{"compound": "Ge2CSi7", "space_group": "P1", "method": "r2SCAN", "V/N [A^3/atom]": 18}
{"compound": "orthorhombic tridymite (SiO2)", "space_group": "C2221, orthorhombic", "method": "r2SCAN", "calculated bandgap [eV]": 6.2, "observed": "SiO2 (amorphous, fused silica): band gap = 8.7 eV"}
{"compound": "(100)-oriented Ge4Si surface", "space_group": "C2/m, monoclinic", "system": "5.7 Å film with H-terminated surfaces", "method": "PBE", "remark": "doubtful: the cell's symmetry or starting geometry may have kept it from a lower structure", "VBM depth below vacuum [eV]": 4.9}
{"compound": "(001)-oriented orthorhombic PtSi surface", "system": "8.9 Å thick film", "method": "PBE", "electronic density of states near the Fermi level (within about 0.2 eV) [states/eV per atom]": 0.439}
{"compound": "tetragonal WO3", "space_group": "P4/nmm, tetragonal", "method": "PBE", "V/N [A^3/atom]": 14, "observed": "volume = 13.83 Å³/atom (diffraction)"}
{"compound": "(001)-oriented NaLiV2O6 surface", "space_group": "C2/c, monoclinic", "system": "10.7 Å thick film", "method": "PBEsol", "CBM depth below vacuum [eV]": 4.4}
{"compound": "YSc2InN4", "space_group": "I4/mmm", "system": "(100) surface, 11.6 Å film", "method": "PBEsol", "mean nearest-neighbor separation [Å]": 2.245, "separation of the film's two opposite outermost atomic planes [Å]": 9.447, "minimum atomic pair distance r_min [Å]": 2.169}
{"compound": "GaAl7N8", "space_group": "Pm, monoclinic", "method": "PBEsol", "a-axis lattice constant [Å]": 7.371, "b [Å]": 3.122, "lattice parameter c [Å]": 7.373}